Calculated properties

Calculations on Ga incorporated on the Si sublattice (site 2 of 2) in ScSi2NbO8 (I-4, no. 82) (1 out of 4) with rev-vdW-DF2 (remark: doubtful: it includes the strain energy of another functional's geometry) yield a substitution energy of 4.4 eV.
With HSE06, we obtain for the (11-20) surface plane of Cu2ThP2 (P-3m1, no. 164) (t_film = 4.0 Å) a calculated band gap of 1.0 eV.
Calculations on GaCu2Hf2 (P4/mbm, no. 127) with optB86b-vdW yield a density of states within about 0.4 eV of the Fermi level of 0.642 states/eV per atom.
With r2SCAN, we obtain for Ag incorporated on the Ir sublattice (next to 7 Ir and 5 Ti) in Ir2Ti (C2/m, no. 12) (1 out of 24) a substitution energy of 1.8 eV.
With PBEsol, we obtain for Sr4CdO5 (C2/m, no. 12) a formation energy of -2.5 eV per atom.
Calculations on Li4Si2Se5S (Cm) with PBEsol yield a volume of 22 Å³ per atom.
Calculations on Ti incorporated on the W sublattice in Co2FeW (P4/mmm, no. 123) (1 out of 8) with optB88-vdW (remark: doubtful: it includes the strain energy of another functional's geometry) yield a substitution energy of -0.9 eV.
With r2SCAN, we obtain for the (100) surface of MgBiS2Br (C2/m) (12.6 Å film) a calculated band gap of 1.6 eV.
Calculations on the (10-11) surface plane of Ni2Se3 (R-3c, no. 167) (t_film = 10.0 Å) with HISS yield a work function of 5.8 eV.
When DySe (Fm-3m) is measured, a = 5.69 Å (NaCl type, 298 K). Calculations on NaCl-type DySe with PBEsol yield a lattice constant a of 5.759 Å, a density of 8.399 g/cm³, a mean distance to the nearest neighbour of 2.879 Å and a shortest distance between two atoms of 2.879 Å.
With PBEsol, we obtain for a neutral Ar interstitial defect in Sn3Mg4Ba2Sb (P-4m2, no. 115) (simulation box of 30 atoms) (remark: doubtful) a density of states within about 0.4 eV of the Fermi level of 0.247 states/eV per atom.
With HSE06, we obtain for Bi substituting for Al in Al6Ge5 (R-3c) (2.78% Bi) a calculated widest gap near the Fermi level of 0.412 eV and a calculated gap between filled and empty levels of 0.412 eV.
Calculations on Se incorporated on the Te sublattice (3-fold site) in BiTeO4 (P1, no. 1) (1 out of 8) with OFR2 (remark: doubtful: it includes the strain energy of another functional's geometry) yield a substitution energy of 1.2 eV.
Calculations on a neutral Zn-on-Pd antisite in SrPd2Zn (C2/m) (36-atom cell, from the pure elements) with r²SCAN+SOC (remark: doubtful: it includes the strain energy of another functional's geometry) yield a formation energy of 0.8 eV.
Calculations on a neutral H interstitial defect in Pt7Ir (Fm-3m, no. 225) (Ir-rich environment, 32 atoms per supercell) with r2SCAN yield a formation energy of 0.6 eV.
With rev-vdW-DF2, we obtain for a neutral Br vacancy in Li2HfBr6 (P-31m) (27-atom cell) a net spin moment of the cell of 0.999 μB and a largest spin moment on one atom of 0.274 μB.
With PBEsol, we obtain for the (110) surface plane of B1 CeSb (t_film = 11.1 Å) a work function of 3.3 eV.
With r2SCAN, we obtain for InSc4YN6 (P-3m1, no. 164) a calculated widest gap near the Fermi level of 0.741 eV and a calculated gap between filled and empty levels of 0.741 eV.
With r2SCAN, we obtain for CoMnTiGe (F-43m, no. 216) a hole mass (harmonic mean over directions) of 0.406 m_e.
In the lab, undoped NbYO4 (monoclinic fergusonite, C2/c) shows a band gap of 4.55 eV (powder, UV-vis diffuse reflectance). Calculations on Na incorporated on the Nb sublattice in fergusonite NbYO4 (1 out of 4) with HSE06 yield a calculated widest gap near the Fermi level of 2.812 eV, a calculated gap between filled and empty levels of 2.812 eV, a net spin moment of the cell of 4 μB and a largest spin moment on one atom of 0.847 μB.
Calculations on V9Te7Se (P1, no. 1) with LDA (remark: doubtful: it includes the strain energy of another functional's geometry) yield an energy of mixing from V9Se8 and V9Te8 in the P1 structure of 5.629 meV/atom.
With r²SCAN+D3(BJ), we obtain for YSc2Pd3 (P4/mmm) a calculated band gap of 0.0 eV.
Calculations on Ti incorporated on the Hf sublattice in AlTa2HfC2 (P63/mmc, no. 194) (25% Ti-doped) with r²SCAN+SOC yield a density of states within about 0.4 eV of the Fermi level of 0.261 states/eV per atom.
Calculations on ScCu5Ga6Si (P1) (far pair) with MACE-MPA-0 (machine-learned potential) yield an interaction energy of the pair (negative for attraction) of -0.115 eV.